Calculated properties

MS-B86bl run on Nb₃Cu₄ in I4/mmm finished: DOS within ~0.2 eV of EF = 0.662 states/eV per atom
SevenNet-0 (machine-learned potential) run on Fe₂O₃ in Ia-3 (remark: without LO-TO splitting) finished: maximum zone-center phonon frequency (no LO-TO splitting) = 519 1/cm [experiment: highest zone-centre phonon = 635 cm⁻¹ (powder, Raman)]
rVV10 run on C₂₀H₁₈ in C2 finished: formation energy per atom = -0.09 eV/atom
rev-vdW-DF2 run on ordered GaTe₀.₅Se₀.₅ in P6₃mc finished: bulk elastic modulus = 27 GPa
r²SCAN run on ordered K₂MgSn₀.₅Si₀.₅ in Amm2 finished: mean atomic volume = 36.8 A^3/atom
HSE06+D3(BJ) run on VS₂H in R3m, at the lattice parameters of NbS₂H finished: computed band-gap energy = 0.96 eV
PBEsol+DMFT run on TaRhCoPt in Pmmm, +0.5% [001] uniaxial strain finished: largest persistent d-electron local moment in the paramagnet = 0.396 μ_B, maximum instantaneous local moment of a d shell = 1.488 μ_B, ratio of the quasiparticle effective mass to the band mass = 1.490
GGA-PBEsol run on In₂AlAsSb₂ in F222 finished: formation energy per atom = 0.01 eV/atom
MS2 run on Pb₃F₄Br₂ in P-3m1 finished: computed band-gap energy = 3.66 eV
PET-MAD-S 1.6 (machine-learned potential) run on Hf2Se in P63/mmc finished: G_Hill = 63.09 GPa, Hill-averaged Young's modulus = 157.1 GPa, elastic stiffness coefficient c11 = 146.6 GPa, elastic stiffness coefficient c12 = 66.19 GPa, elastic stiffness coefficient c13 = 65.97 GPa, elastic stiffness coefficient c33 = 265.0 GPa
TM run on Ta₃SnC₄ in Pm (remark: doubtful: it includes the strain energy of another functional's geometry) finished: formation energy per atom = 0.50 eV/atom
GGA-PBEsol run on Fe₃PtNi₄ in Pmmm finished: net magnetic moment μ = 1.37 μ_B/atom
DSH run on MgAl₂O₄ spinel in Fd-3m, -0.75% [111] uniaxial strain finished: computed minimum direct energy gap = 9.043 eV, median photon energy hν for optical transitions = 16.91 eV
GGA-PBEsol run on C₄H₁₀Cl₂N₆O₄Zn in P2₁/c, under an applied pressure of 2 GPa finished: minimum optical phonon frequency ω_min at the Γ point (imaginary modes negative) = 45.22 1/cm, average high-frequency dielectric constant = 3.022, mean long-wavelength refractive index = 1.738
PBEsol+U+SOC run on NaCrTe₂ in P-3m1 finished: maximum local spin moment = 3.590 μ_B, highest atom-resolved orbital moment mL in absolute value = 0.037 μ_B
PBEsol+SOC run on Cr₂Pd₃Pt₅ in Pm, antiferromagnetic order between adjacent (001) planes (remark: doubtful: it includes the strain energy of another functional's geometry) finished: energy relative to the FM-initialized state = -249.9 meV per Cr atom